Simulation summary

cubic perovskite lead titanate
functional: DFT (PBE)
remark: doubtful: it includes the strain energy of another functional's geometry
formation energy: -2.2 eV per atom
experimental value: PbTiO3 (P4mm): formation enthalpy = -1194 kJ/mol (298 K, Kubaschewski's thermochemical tables)

Cd7ZnSe8 in P3m1
functional: PET-OMat-S (machine-learned potential)
shear modulus (Hill average): 15.93 GPa
Young's modulus (Hill average): 42.80 GPa
elastic constant C11: 66.51 GPa
elastic constant C12: 36.89 GPa
elastic constant C13: 31.31 GPa
elastic constant C33: 78.44 GPa

Se in P3121, +1% biaxial strain in the (0001) plane
functional: vdW-DF2
energy relative to the unstrained cell: 0.430 meV/atom
mean in-plane stress, positive in tension: 0.222 GPa

Sn2SSe, sheet
functional: DFT (PBE)
electron affinity: 3.3 eV

HfVS4 in P-3m1, +2% biaxial strain in the (0001) plane, other dimensions held
functional: PBE+D3(BJ)
remark: doubtful
energy relative to the unstrained cell: 7.736 meV/atom

Ge4SSe3 in Pmc2_1
functional: rev-vdW-DF2
longest distance from Se to its first shell of neighbours: 2.615 Å

WMo5 in P2/m
functional: SCAN
density of states within about 0.2 eV of the Fermi level: 0.495 states/eV per atom

In6PAs5 in Pm
functional: r2SCAN meta-GGA
remark: doubtful: the gap is so narrow that the bands may be inverted
mean electron effective mass: 0.02 electron masses

BiVS4 in P-6m2
functional: r2SCAN meta-GGA
density of states within about 0.2 eV of the Fermi level: 0.504 states/eV per atom
spin polarisation near the Fermi level: 17.48 %
largest spin moment on one atom: 1.156 μB

SnGeSe4 in P-3m1
functional: r2SCAN+D3(BJ)
volume: 25 Å³ per atom

Nb3WS4Se4, 2D form
functional: r2SCAN meta-GGA
remark: doubtful
work function: 5.7 eV

As2S3, sheet
functional: PBE0@PBE
ionization potential: 6.4 eV